Simulation summary

formula	space group	system	theory	remark	result	experiment
Al₂Mg₆Sr	P4/mmm	-	PBEsol	-	bulk modulus K 40 GPa	-
calcium orthogermanate	P2₁/c	-	HSE06	-	calculated smallest valence-to-conduction band gap at the same k-point 5.521 eV	-
NiW	Pmma	-	HSE06	-	lowest q = 0 optical phonon frequency ν_opt (minus sign if imaginary) 40.41 1/cm	-
KLi2AcBi2	P-3m1	-	SevenNet-0 (machine-learned potential)	without LO-TO splitting	highest-frequency Γ mode without LO–TO splitting 313 1/cm	-
Mg2BiSbN4	Pmn21	-	HSE06	-	calculated band gap 1.54 eV	-
neptunium disilicide	C2/c	-	WC	-	electronic density of states near the Fermi level (within about 0.4 eV) 1.782 states/eV per atom; maximum local spin moment 3.345 μ_B	-
Ge₄Ni₂Pt	R-3m	-	LDA	-	enthalpy of formation -0.36 eV/atom	-
BrClNa₆O₂	Cmmm	-	r2SCAN	-	calculated smallest valence-to-conduction band gap at the same k-point 2.637 eV	-
Cu₂GaPt₂	R-3m	-	HISS	-	mean atomic volume 13.9 Å3/atom	-
AlIn₃Sb₄	P2/m	-	r2SCAN	-	electronic density of states near the Fermi level (within about 0.4 eV) 0.532 states/eV per atom	-
O₆Se₂Zr	P-3m1	biaxial ε∥ = +3%, (0001) plane	rev-vdW-DF2	-	mean atomic volume 16.4 Å3/atom	-
Ge₂SSe₅Zr	Cm	-	rev-vdW-DF2	-	mean atomic volume 24.0 Å3/atom	-
Co₃Pd₂	R-3m	ferromagnetic	HSE06	-	magnetization M 1.27 μ_B/atom	-
F₆InSb	R-3	fixed InAsF₆ cell	HSE06	doubtful: two programs disagree under PBEsol	calculated smallest valence-to-conduction band gap at the same k-point 4.508 eV	-
AsInMgSe	R3m	-	r2SCAN	-	enthalpy of formation -0.87 eV/atom	-
Nb₃Se₈V	P-6m2	-	HSE06+D3(BJ)	-	electronic density of states near the Fermi level (within about 0.4 eV) 0.241 states/eV per atom; spin polarization ratio near the Fermi energy -35.58 %; maximum local spin moment 1.321 μ_B	-
GaInS₃	Cmc2₁	-	r2SCAN+D3(BJ)	-	calculated smallest valence-to-conduction band gap at the same k-point 2.420 eV	GaInS3 (P61): band gap 2.73 eV (imaging spectroscopic ellipsometry)
InGaTeS5	P1	-	PBEsol	-	enthalpy of formation -0.32 eV/atom	-
CrCuS₃Sr	Cmcm	up-up-down magnetic order	HSE06	doubtful: the k-mesh, or the interpolation on it, may be too coarse	magnetic energy difference ΔE vs. the FM-start calculation 13.72 meV per Cr atom	-
Zr4RuSi4	C2/m	+2.4% shear strain between [010] and [001]	r2SCAN	-	average nearest-neighbour interatomic distance 2.541 Å; shortest Ru–neighbor distance in the first coordination shell 2.369 Å; d_max from Ru to its first coordination shell 2.408 Å	-
AlN₄ScY₂	Pmmm	-	r2SCAN	-	direction-averaged hole mass mh (harmonic mean) 0.365 m_e	-
CoCu₄Ti₇	Cmm2	-	PBEsol	-	electronic density of states near the Fermi level (within about 0.4 eV) 1.274 states/eV per atom	-
NZr₆	P-31m	+1% uniaxial deformation along [11-20], cell otherwise fixed	r2SCAN	-	average nearest-neighbour interatomic distance 2.261 Å; shortest Zr–neighbor distance in the first coordination shell 2.258 Å; d_max from Zr to its first coordination shell 2.269 Å	-
AlCuGaY	Cmc2₁	-	PBEsol	without LO-TO splitting	highest-frequency Γ mode without LO–TO splitting 323 1/cm	-